## ordered BaSe$_{0.25}$Te$_{0.75}$ in Cmmm, No. 65, +1.6% biaxial strain in the (001) plane
HSE06 results
calculated energy gap: 2.4 eV

## TaNbCu3Ti3 in P4mm
PET-OMAD-S (machine-learned potential) results
remark: without LO-TO splitting
highest optical phonon frequency at Γ: 278 cm⁻¹

## VRhSb in F-43m, No. 216, at 2.5 GPa
r2SCAN+SOC results
magnetization M: 0.3 μB per atom

## AgAl$_{4}$ in R-3m, No. 166, +2% uniaxial strain along [11-20]
r2SCAN results
remark: without LO-TO splitting
highest optical phonon frequency at Γ: 344 cm⁻¹

## Mo$_{2}$SSe$_{2}$Te in Pm, No. 6
rVV10 results
hole effective mass (harmonic mean over directions): 1.062 m_e
VRH shear modulus G: 28.94 GPa
aggregate Young's modulus Y (VRH): 72.09 GPa
Poisson's ratio from the Hill-averaged bulk and shear moduli: 0.246

## ScHfNO2 in I212121
LAK results
calculated direct band gap: 3.385 eV

## PdSnSeS$_{2}$ in C2/m, No. 12
r2SCAN+rVV10 results
remark: without LO-TO splitting
highest optical phonon frequency at Γ: 373 cm⁻¹

## foordite tin niobate
optB86b-vdW results
calculated direct band gap: 1.879 eV

## KHg$_{2}$InSe$_{4}$ in I222, No. 23, +4.5% shear strain between [100] and [010]
PBEsol results
ε$_{s}$: 11

## SrCaZn$_{2}$Si$_{2}$ in P-3m1, No. 164
HSE06 results
remark: doubtful: it includes the strain energy of another functional's geometry
formation energy: -0.5 eV atom⁻¹

## PbSn$_{2}$ZnSe$_{2}$S$_{2}$ in Cm, No. 8
PBEsol0+SOC results
enthalpy of mixing ΔH$_{mix}$ from the Cm end members PbSn$_{2}$ZnS$_{4}$ and PbSn$_{2}$ZnSe$_{4}$: 6.243 meV atom⁻¹

## NaAg$_{2}$AlF$_{6}$ in R-3, No. 148
PBEsol results
calculated direct band gap: 2.384 eV

## silver dicyanamide in Pnma, No. 62, -3% uniaxial strain along [001]
B1WC results
calculated energy gap: 4.9 eV

## B$_{3}$N$_{2}$As in R32, No. 155
TPSS results
hole effective mass (harmonic mean over directions): 1.032 m_e

## CaCu2SiS4 in I-42m
r2SCAN+D3(BJ)-ATM results
hole effective mass (harmonic mean over directions): 0.870 m_e

## TiPtAu in I4mm, No. 107
MACE-MPA-0 (machine-learned potential) results
wavenumber of the lowest-lying optical phonon at the Brillouin zone centre (negative if imaginary): 98.82 cm⁻¹

## Ge7Si3 in R3m
PET-OMAD-S (machine-learned potential) results
remark: without LO-TO splitting
highest optical phonon frequency at Γ: 457 cm⁻¹

## ordered Mo$_{0.25}$W$_{0.75}$ in Immm, No. 71, +2% biaxial strain in the (010) plane, other dimensions held
r2SCAN results
wavenumber of the lowest-lying optical phonon at the Brillouin zone centre (negative if imaginary): 112.9 cm⁻¹

## rhombohedral tricalcium silicate
M06-2X results
calculated direct band gap: 7.071 eV

## calcium perrhenate in P-3m1, No. 164, on the lattice of CaMn2O8
DD-RSH-CAM results
calculated energy gap: 7.6 eV

## L10 CoPt in P4/mmm, No. 123, +2% uniaxial strain along [001]
PBEsol results
near-Fermi-level density of states (DOS, window half-width ≈ 0.2 eV): 1.062 states/eV per atom
mean Fermi velocity ⟨v$_{F}$⟩: 4.045 10⁵ m/s
spin polarization near E$_{F}$: -61.73 %
highest spin moment of any atom: 1.874 μ_B
E(ε) − E(0): 3.814 meV atom⁻¹
uniaxial normal stress (compression negative): 4.715 GPa
observed: CoPt (P4/mmm): ordered moment = 1.7 μB (for Co, on a powder)

## calcium gallate in P2$_{1}$/m, No. 11
HSE06 results
calculated direct band gap: 5.239 eV

## strontium aluminum niobate in Fm-3m, No. 225, +3% biaxial strain in the (111) plane
PET-OMAD-S (machine-learned potential) results
mean atomic volume: 12 Å3/atom

## HfSeH$_{2}$ in Pmn2$_{1}$, No. 31
HSE06 results
wavenumber of the lowest-lying optical phonon at the Brillouin zone centre (negative if imaginary): 86.56 cm⁻¹

## copper chromium diselenide in R3m, No. 160, at 10 GPa
LDA results
mean atomic volume: 16 Å3/atom
observed: CuCrSe2 (R3m) at ambient pressure: volume = 18.89 Å³/atom (diffraction)

## Cu$_{3}$SeF$_{2}$ in Immm, No. 71, on the lattice of Ag3SeF2
r2SCAN results
near-Fermi-level density of states (DOS, window half-width ≈ 0.2 eV): 0.268 states/eV per atom

## Hf2W2N3 in Imm2
r2SCAN results
near-Fermi-level density of states (DOS, window half-width ≈ 0.2 eV): 0.483 states/eV per atom

## Hf3ZrS8 in P-3m1
LDA results
wavenumber of the lowest-lying optical phonon at the Brillouin zone centre (negative if imaginary): 59.93 cm⁻¹

## HgZn$_{2}$Te$_{3}$ in P3m1, No. 156
PBEsol results
C$_{33}$: 85.64 GPa
C$_{44}$: 17.33 GPa
Poisson's ratio from the Hill-averaged bulk and shear moduli: 0.317
v$_{L}$ (polycrystal): 3.324 km s⁻¹
transverse acoustic velocity v$_{T}$ in polycrystalline form: 1.721 km s⁻¹
Θ$_{D}$ (elastic): 184.6 K

## RbAuC$_{2}$ in P4/mmm, No. 123, -4.5% uniaxial strain along [001]
vdW-DF-cx results
E(ε) − E(0): 75.67 meV atom⁻¹
uniaxial normal stress (compression negative): -22.70 GPa

## Sc2Pd2HgAu in Amm2
r2SCAN+SOC results
formation energy: -0.9 eV atom⁻¹

## PbCr$_{2}$O$_{6}$ in P-31m, No. 162
r2SCAN results
wavenumber of the lowest-lying optical phonon at the Brillouin zone centre (negative if imaginary): -219.3 cm⁻¹